Simulation summary

[AFQMC] sphalerite SeZn: volume = 22.7 A^3/atom [measured: volume 22.55 Å³/atom (diffraction)]
[SevenNet-0+D3(BJ) (machine-learned potential)] monoclinic AsCl₂F (space group Cm), under 3 GPa pressure (remark: without LO-TO splitting): highest optical phonon frequency at Γ = 509 cm⁻¹
[AM05] Ti6InSn2 (space group P-62m): volume = 18.5 A^3/atom
[PET-OMAD-S (machine-learned potential)] orthorhombic Ge₅PbSi₂ (space group Pmm2): formation energy from the elements = 0.12 eV atom⁻¹
[GW (G0W0 from r²SCAN)] beta-SeO2 (space group Pmc21), +1.6% biaxial strain in the (001) plane: calculated VBM–CBM gap = 5.55 eV
[r2SCAN] Y2Sc3N5 (space group C2/m): m_h* (harmonic average over directions) = 0.371 mₑ
[PBEsol] tetragonal AlCu₃S₄ (space group I4̄2m), +0.75% [001] uniaxial strain: frequency of the lowest Γ-point optical mode (negative values denote imaginary frequencies) = 93.66 cm⁻¹
[HISS] monoclinic Nb₃S₈Se (space group C2/m): D(E) averaged from about 0.4 eV below to about 0.4 eV above E_F = 0.416 states/eV per atom
[PBEsol] tetragonal CuHfSc₄ (space group P4/mmm): C33 = 108.3 GPa, C44 = 46.34 GPa, directionally averaged bare plasma frequency = 2.890 eV, unscreened plasma energy in the basal plane = 3.197 eV, bare c-axis plasma frequency ω_p,c = 2.151 eV, direction-averaged ρλ = 13.87 10⁻¹⁶ Ω m²
[HSE06] orthorhombic Al₂PtRh (space group Cmmm) (remark: doubtful: it includes the strain energy of another functional's geometry): ΔE (vs. I4/mmm phase) = 17.26 meV per atom
[PET-OMat-S (machine-learned potential)] Ca2PdAu (space group Fm-3m), -1% biaxial strain in the (110) plane: E_strain = 1.217 meV per atom, mean biaxial stress (tension positive) = -0.858 GPa
[PBEsol] tetragonal CdI₄Li₂ (space group P4̄2m) (remark: without LO-TO splitting): highest optical phonon frequency at Γ = 316 cm⁻¹
[PET-OMat-S (machine-learned potential)] orthorhombic Ca₂O₃Zn (space group Cmc2₁): volume = 15.2 A^3/atom
[PBEsol] Ca3MgC6 (space group Pm): low-frequency dielectric constant = 12.3
[HSEsol+SOC] trigonal Cd₂HgS₆Zn₃ (space group P3m1): calculated VBM–CBM gap = 1.74 eV
[optB88-vdW] tetragonal BHf₅N₄ (space group I4/m), under 6 GPa pressure: calculated VBM–CBM gap = 0.00 eV
[r2SCAN] rhombohedral Br₆CdTi (space group R3̄): mass density = 4.690 g/cm^3, mean distance to the closest neighbouring atom = 2.552 Å, cell length a = 6.601 Å, c-axis length = 18.00 Å, average of the 6 shortest interatomic distances from the Ti site = 2.518 Å
[HISS] monoclinic AlAs₂Ga₂InN₂ (space group Pm), under 2 GPa pressure: calculated VBM–CBM gap = 0.00 eV
[LDA] hexagonal AsKZn (space group P6₃/mmc): volume = 24.4 A^3/atom [measured: volume 26.43 Å³/atom (diffraction)]
[optPBE-vdW] rhombohedral Hg₂SSe₃Zn₂ (space group R3m): frequency of the lowest Γ-point optical mode (negative values denote imaginary frequencies) = 14.60 cm⁻¹
[CHGNet 0.3.0+D3(BJ) (machine-learned potential)] trigonal As₅In₆N (space group P31m), under biaxial strain of +1% in the (101̄0) plane: volume = 25.7 A^3/atom
[MACE-MPA-0 (machine-learned potential)] tetragonal CNiRh₂Zn (space group P4/mmm): frequency of the lowest Γ-point optical mode (negative values denote imaginary frequencies) = 84.17 cm⁻¹
[rVV10] hexagonal CeHI₂ (space group P6₃/mmc): D(E) averaged from about 0.2 eV below to about 0.2 eV above E_F = 1.567 states/eV per atom, spin polarization near the Fermi level = 100 %, largest atomic spin magnetic moment = 0.915 Bohr magnetons
[r²SCAN-L] trigonal AgAlCu (space group P3̄m1), at the lattice parameters of PtCuAl: D(E) averaged from about 0.2 eV below to about 0.2 eV above E_F = 0.216 states/eV per atom
[r2SCAN] triclinic Br₃Na (space group P1̄) (remark: doubtful): electron band mass = 0.34 mₑ
[r²SCAN+rVV10] L21 AlCo₂Nb, sheared by +3% between the [001] and [110] axes: magnetic moment per atom = 0.50 μB/atom [measured: unstrained AlCo2Nb (Fm-3m): saturation moment per atom 0.3375 μB]
[PBEsol] rhombohedral AuK₄RbSb₂ (space group R3̄m): m_h* (harmonic average over directions) = 0.712 mₑ, G_H = 6.09 GPa, E_VRH = 16.35 GPa, C11 = 32.76 GPa, C12 = 13.55 GPa
[r2SCAN] rhombohedral AsGa₃N₄ (space group R3m): volume = 12.5 A^3/atom
[LDA] trigonal BaGa₂Pt₂Sr (space group P3̄m1) (remark: doubtful: it relaxed to a cell whose proportions differ from the given one's by over 8%): D(E) averaged from about 0.2 eV below to about 0.2 eV above E_F = 0.494 states/eV per atom
[PBEsol] tetragonal ordered AlP₀.₂Sb₀.₈ (space group I4̄), under biaxial strain of +1.2% in the (001) plane: calculated VBM–CBM gap = 1.06 eV
[HISS] monoclinic CoCrCu₂O₄ (space group C2/m), under biaxial strain of +1.2% in the (001) plane: volume = 10.5 A^3/atom
[r2SCAN] tetragonal BCaNPt (space group P4/nmm): D(E) averaged from about 0.2 eV below to about 0.2 eV above E_F = 0.130 states/eV per atom, G_H = 73.43 GPa, E_VRH = 189.5 GPa, C11 = 216.9 GPa, C12 = 124.2 GPa, C13 = 101.1 GPa